Simulation summary

Compound & Symmetry & Theory & Theoretical band gap Eg [eV] & measured \\
\hline
Pb4Te3Se & R3m & r2SCAN+rVV10 & 0.6 & - \\
KSbO3 & R-3 & HSE06 & 4.7 & - \\
rubidium tetrafluoroaurate & No. 127 & HSE06 & 4.7 & - \\
Ba2ZnAs2 & Ibam & r2SCAN+rVV10 & 0.9 & - \\
CuZnAl4Sb5 & I-4 & HSE06 & 0.8 & - \\
BaSiOS₂ & No. 19 & HSE06 & 4.7 & - \\
NiAs-type chromium monotelluride & No. 194 & HSE06 & 0.0 & band gap 0 eV (B8_1 (NiAs type), metallic, no gap) \\
Cs2Rb2PtAg2 & I212121 & r2SCAN & 1.2 & - \\
B5PSe2S2 & P3m1 & r2SCAN+rVV10 & 1.6 & - \\
LuHfTaO₆ & No. 31 & HSE06 & 5.2 & - \\
Cu2TiTe2 & P-3m1 & PBE & 0.0 & - \\
HfTe5 & Cmcm & r2SCAN+rVV10 & 0.0 & band gap 0.03 eV (single crystal, Arrhenius fit of resistivity) \\
NaNbSe₂ & No. 194 & PBE & 0.5 & - \\
PdPt₃S₄ & No. 84 & HSEsol & 1.3 & - \\
LiSrP & No. 194 & HSE06 & 2.1 & - \\
Rb₂LaS₂ & No. 166 & r2SCAN+rVV10 & 0.0 & - \\
TlSbSe2 & P4/mmm & HSE06 & 0.0 & TlSbSe2 (monoclinic, P21): band gap 0.82 eV (single crystal) \\
Sr₂Lu₄Hg₃O₁₁ & No. 166 & r2SCAN & 2.3 & - \\
normal spinel magnesium indium sulfide & - & HSE06 & 2.8 & - \\
wurtzite gallium nitride & - & PBE & 1.7 & band gap 3.44 eV (wurtzite, 300 K) \\
ThCo₄Ni & No. 187 & r2SCAN & 0.0 & - \\
CsK2Cu2Cl7 & Cmcm & r2SCAN+rVV10 & 0.0 & - \\
Ca2Al2O5 & Ima2 & HSE06 & 5.3 & - \\
Au₄OF₂ & No. 122 & HSE06 & 0.0 & - \\
elpasolite K₂LiAlF₆ & - & DD-r2SCANH & 14.1 & - \\
Rb₂AgAuBr₆ & No. 139 & HSE06 & 0.7 & - \\
LaOF & P4/nmm & HSE06 & 3.8 & - \\
Sc₃OsCl₃ & No. 11 & r2SCAN & 0.0 & - \\
Au₃Cl₃F₄ & No. 2 & r2SCAN+rVV10 & 1.1 & - \\
Na3SnIrO5 & C2/m & HSE06 & 2.5 & - \\
CuGaF₆ & No. 150 & PBE & 1.1 & - \\
2H-tungsten sulfoselenide & - & HSE06 & 1.5 & WSeS (P3m1): optical gap 1.89 eV (film, 1 layer, 4 K, reflectance contrast and photoluminescence) \\